Computed values

SevenNet-0+D3(BJ) (machine-learned potential) gives La4S5O in Cm (-3.6% biaxial strain in the (001) plane, other dimensions held) an energy relative to the unstrained cell of 33.06 meV/atom and a mean in-plane stress, positive in tension of -6.329 GPa.
HSE06@PBE gives Ga8Se7S in P3m1 (-1.2% biaxial strain in the (0001) plane) a calculated band gap of 1.81 eV.
TPSS gives GaAlPSb in Pmm2 a hole mass (harmonic mean over directions) of 0.181 m_e.
PBE0@PBE predicts that Sr<sub>3</sub>Si<sub>2</sub>As<sub>4</sub> in C2/c has a calculated band gap of 2.22 eV.
revPBE gives AuFeSe<sub>2</sub> in R3m a volume of 25.0 Å³ per atom.
DFT (LDA) gives BaCu<sub>3</sub>Ga<sub>4</sub> in P4/mmm (remark: doubtful: it includes the strain energy of another functional's geometry) a formation energy of -0.17 eV per atom.
DFT (LDA) gives Mn2SeTe in R3m (spins alternating (0001) planes) a calculated band gap of 0.24 eV. As measured, Mn2SeTe (alloy, P63mc) has a band gap of 2.7 eV (film, UV-visible optical transmission).
PW91 predicts that SnW3O8 in R-3 has a density of states within about 0.4 eV of the Fermi level of 0.467 states/eV per atom.
PBE+D3 predicts that Cd<sub>5</sub>ZnSe<sub>6</sub> in P-3m1 has a volume of 22.5 Å³ per atom.
r²SCAN+rVV10 predicts that TiReS<sub>4</sub> in P-6m2 has a density of states within about 0.2 eV of the Fermi level of 0.739 states/eV per atom.
DFT-r2SCAN gives SiGe in Pmna (under biaxial strain of -3% in the (001) plane) a lowest optical phonon at the zone centre (negative if imaginary) of 81.07 cm⁻¹.
WC gives Na<sub>2</sub>YAuCl<sub>6</sub> in Fm-3m a hole mass (harmonic mean over directions) of 0.784 m_e.
DFT-PBEsol predicts that PtCuAl in F-43m has a volume of 15.3 Å³ per atom.
DFT-PBE gives NaLiNb<sub>2</sub>O<sub>6</sub> in R3 (biaxially strained by +1.6% in the (0001) plane, cell otherwise fixed) a calculated band gap of 3.94 eV.
DFT-PBEsol predicts that Co<sub>4</sub>NiRuCu<sub>2</sub> in P2/m has a density of states within about 0.2 eV of the Fermi level of 1.260 states/eV per atom, a spin polarisation near the Fermi level of -50.51 % and a largest spin moment on one atom of 1.671 μB.
DFT-PBE gives WCrO<sub>6</sub> in P4/mmm (under biaxial strain of -1% in the (001) plane) a volume of 12.7 Å³ per atom.
DFT-PBEsol gives TiMoN in Imma (+1% [010] uniaxial strain) a volume of 11.8 Å³ per atom.
DFT-PBE gives NbAs<sub>2</sub> in C2/m (initial space group C2/m) a calculated band gap of 0.00 eV. When NbAs2 (C2/m) is measured, the band gap is 0 eV (a metal, no gap).
DFT-PBEsol gives MgZn<sub>4</sub>O<sub>5</sub> in P3m1 (+2% [1-100] uniaxial strain) a hole mass (harmonic mean over directions) of 0.670 m_e, an energy relative to the unstrained cell of 1.701 meV/atom and a uniaxial stress, positive in tension of 2.499 GPa.
DFT-PBE gives W<sub>2</sub>ReO<sub>9</sub> in Cmmm (+1.5% [100] uniaxial strain) an energy relative to the unstrained cell of 2.032 meV/atom and a uniaxial stress, positive in tension of 3.314 GPa.
PET-OMat-S+D3(BJ) (machine-learned potential) predicts that In4Se3S in P3m1 (remark: without LO-TO splitting) has a highest zone-center phonon frequency of 258 cm⁻¹.
PET-MAD-S 1.6 (machine-learned potential) gives Ta<sub>2</sub>O<sub>5</sub> in Pmm2 (under biaxial strain of +2% in the (001) plane) an energy relative to the unstrained cell of 11.40 meV/atom and a mean in-plane stress, positive in tension of 7.679 GPa.
LDA (VWN) predicts that NbPt<sub>2</sub>Si<sub>3</sub> in Pmc2<sub>1</sub> has a density of states within about 0.4 eV of the Fermi level of 0.302 states/eV per atom.
DFT (LDA) predicts that BiScO3 in P4mm (at 8 GPa) has a calculated smallest direct gap of 1.802 eV.